Simulation summary

crystal & space group & theory & V/N [A^3/atom] & measured \\
\hline
Ba5O4(O2) & #8 & r2SCAN & 20.2 & - \\
KCd(NO2)3 & #146 & r2SCAN & 13.7 & volume 13.80 Å³/atom (diffraction) \\
CaLaInBr6 & P-6 & r2SCAN & 29.9 & - \\
Cs2ThSe3 & Cmcm & r2SCAN & 43.7 & - \\
K2LiInAs2 & #64 & r2SCAN & 26.8 & volume 26.55 Å³/atom (diffraction) \\
alpha-Hg2MoO4 & C2/c & r2SCAN & 16.4 & - \\
Tl2CuNbSe4 & #5 & HSE06 & 29.8 & - \\
V6ReGa & Pm-3 & r2SCAN & 13.5 & - \\
In5S2Cl & #140 & r2SCAN+rVV10 & 25.6 & - \\
CsTi2As2H & P4/mmm & PBEsol & 21.1 & - \\
BaAcTe2 & P4/mmm & r2SCAN+rVV10 & 39.4 & - \\
Ra2SnO4 & #139 & HSE06 & 17.3 & - \\
PbAc2Th2O6 & I4/mmm & PBEsol & 19.2 & - \\
SrLa2S2F4 & #139 & r2SCAN & 18.1 & - \\
CdBrCl & #160 & r2SCAN+D4 & 27.2 & - \\
YB2C & #166 & r2SCAN & 11.3 & - \\
Er3AuGeS7 & P63 & PBEsol & 19.6 & - \\
AgSnF5 & #82 & r2SCAN+rVV10 & 15.4 & - \\
CsCuCdTe2 & #119 & r2SCAN+rVV10 & 31.4 & - \\
LiNi2Be & Fm-3m & PBEsol & 9.3 & - \\
BaUO2Br5F & #1 & r2SCAN & 32.2 & - \\
La2MgO4 & #64 & LDA & 13.1 & - \\
OsP4 & C2/m & r2SCAN & 18.4 & - \\
BaAg4Te3 & #8 & r2SCAN+rVV10 & 28.1 & - \\
Li3AlF6 & #146 & r2SCAN & 9.2 & - \\
CaNi2Al3 & P6/mmm & PBEsol & 15.9 & - \\
natroaphthitalite (KNa3(SO4)2) & - & r2SCAN+rVV10 & 12.7 & - \\
Hg2Te3O8 & C2/c & HSE06 & 18.4 & - \\
NaGa2Al2 & #164 & r2SCAN & 22.6 & - \\
ZnCN2 & #15 & r2SCAN & 12.7 & ZnCN2 (I-42d): volume 13.16 Å³/atom (293 K, diffraction) \\
LiPdAl2 & Fm-3m & r2SCAN & 13.9 & volume 13.81 Å³/atom (diffraction) \\
GaB2P3O12 & I-4 & r2SCAN & 11.6 & - \\